Simulation summary

HSE03 gives Cr$_2$CoGaO$_6$ (space group R3, no. 146) a calculated width of the largest electronic gap close to E$_F$ of 3.064 eV, a calculated gap between the highest occupied and lowest unoccupied levels of 3.064 eV and a largest single-site spin moment (m$_{max}$) of 2.883 Bohr magnetons. HSE06 hybrid DFT predicts that Co$_2$Mn$_3$O$_8$ (space group C2/m, no. 12) has a calculated width of the largest electronic gap close to E$_F$ of 2.500 eV, a calculated gap between the highest occupied and lowest unoccupied levels of 2.500 eV and a largest single-site spin moment (m$_{max}$) of 2.728 Bohr magnetons. GW (G0W0 from r²SCAN) gives a neutral vacancy on the calcium sublattice in Ca$_2$HgI$_4$ (space group R$\bar{3}$m, no. 166) (28 atoms per supercell) (remark: doubtful) a calculated width of the largest electronic gap close to E$_F$ of 2.957 eV. DD-PBE0 predicts that a neutral vacancy on the selenium sublattice in AgAlSe$_2$ (space group R$\bar{3}$m, no. 166) (28 atoms per supercell) has a calculated width of the largest electronic gap close to E$_F$ of 1.022 eV and a calculated gap between the highest occupied and lowest unoccupied levels of 1.022 eV. When undoped AgAlSe2 (I-42d) is measured, the band gap is 2.55 eV. rVV10 gives 2H-SnS2 (space group P-3m1) a calculated width of the largest electronic gap close to E$_F$ of 0.988 eV and a calculated gap between the highest occupied and lowest unoccupied levels of 0.988 eV. In the lab, it shows a band gap of 2.1 eV (n-type). DFT (PBEsol) gives a neutral vacancy on the iodine sublattice (site 3 of 4) in Cs$_2$HgI$_4$ (space group P2$_1$, no. 4) (28 atoms per supercell) a calculated width of the largest electronic gap close to E$_F$ of 1.513 eV and a calculated gap between the highest occupied and lowest unoccupied levels of 0.000 eV. PBEsol+SOC predicts that Al2SiO5 (space group Pnnm) has a calculated width of the largest electronic gap close to E$_F$ of 4.996 eV and a calculated gap between the highest occupied and lowest unoccupied levels of 4.996 eV. In the lab, it shows a band gap of 9.2 eV (andalusite, 300 K, normal-incidence specular reflectance). HSE06 hybrid DFT gives cadmium incorporated on the aluminum sublattice (site 2 of 2) in InGaAlSb$_3$ (space group Pm, no. 6) (1 out of 4) a calculated width of the largest electronic gap close to E$_F$ of 0.550 eV and a calculated gap between the highest occupied and lowest unoccupied levels of 0.000 eV.